Computed values

HSE run on CuAu-ordered CuInS2 (P-4m2) finished: volume = 21 Å³/atom [observed: CuInS2 (I-42d): volume = 21.04 Å³/atom (diffraction)]